compound  symmetry  case  theory  remark  result  lab value
Zr4FeGa  No. 124  (110) slab, 4.6 Å film  N12  -  density of states within about 0.2 eV of the Fermi energy 1.338 states/eV per atom  -
BaTeS3  No. 62  Sr dopant on a Ba site, 1 in 8  DFT-PBEsol  -  energy of substitution 0.44 eV  -
KGeF3  -  (100)-cut slab, about 14 Å thick (on the ordered crystal's own axes), with Cs for the outermost K  hybrid DFT (HSE06)  -  calculated energy band gap 4.46 eV  -
alpha-Co  No. 194  (0001) slab, 17.9 Å film  hybrid DFT (HSE06)  -  calculated energy band gap 0.00 eV  bulk Co (P63/mmc): band gap 0 eV (a metal, no gap)
Ga2Te5  No. 87  Cu dopant on a Te site (4-fold site), 1 in 20  DFT-PBEsol  doubtful  energy of substitution 0.82 eV  -
Ag4Al  I4/m  (110) surface, 13.5 Å film  WC  doubtful: it includes the strain energy of another functional's geometry  surface formation energy 1.26 J m-2  -
Sc2SiS  No. 63  -  DFT (r2SCAN)  -  unit cell dimension a 3.814 Å; lattice constant b 20.31 Å; length of lattice vector c 3.696 Å  -
Li3CuCl4  No. 160  -  r2SCAN+D3(BJ)  -  formation energy from the elements -1.72 eV/atom  -